{"compound": "monoclinic LaPO4", "space_group": "P2_1/c", "system": "on the r2SCAN structure", "method": "LC-ωPBE", "calculated energy band gap [eV]": 13.22, "experimental value": "band gap 8.7 eV"}
{"compound": "monoclinic NbSe3", "space_group": "P2_1/m", "method": "r2SCAN+D3", "stiffness matrix element C33 [GPa]": 94.6, "stiffness matrix element C44 [GPa]": 33.8, "stiffness matrix element C66 [GPa]": 19.3}
{"compound": "orthorhombic SbSeI", "space_group": "Pnma", "system": "on the r2SCAN+rVV10 structure", "method": "r2SCAN+rVV10 with independent particles and HSE06's gap, where absorption reaches 1 per μm", "remark": "by direct transitions alone, 0.11 eV above the indirect gap", "calculated optical band gap [eV]": 2.10, "experimental value": "band gap 1.61 eV (SbSI type)"}
{"compound": "chalcopyrite AgGaSe2", "space_group": "I-42d", "method": "AM05", "bulk modulus B [GPa]": 57, "experimental value": "bulk modulus 59.8 GPa (chalcopyrite)"}
{"compound": "3C-SiC", "space_group": "F-43m", "method": "RPBE", "formation energy per atom [eV atom⁻¹]": -0.16, "experimental value": "formation enthalpy -65.3 kJ/mol (β, cubic, 298 K)"}
{"compound": "orthorhombic Pb4V2O4(Se2O5)(SeO3)4", "space_group": "Fdd2", "method": "r2SCAN0", "calculated minimum direct energy gap [eV]": 4.67}
{"compound": "MnP-type PtGe", "space_group": "Pnma", "method": "MS2", "atomic volume [Å³/atom]": 16.0, "experimental value": "volume 16.08 Å³/atom (diffraction)"}
{"compound": "monoclinic AlCl3", "space_group": "C2/m", "method": "r2SCAN0", "unit-cell parameter a [angstrom]": 5.937, "length of lattice vector b [angstrom]": 10.280, "lattice parameter c [angstrom]": 6.377, "lattice parameter β [deg]": 107.46, "experimental value": "a = 5.914, b = 10.234, c = 6.148 Å (diffraction structure refinement, on the paper's own axes)"}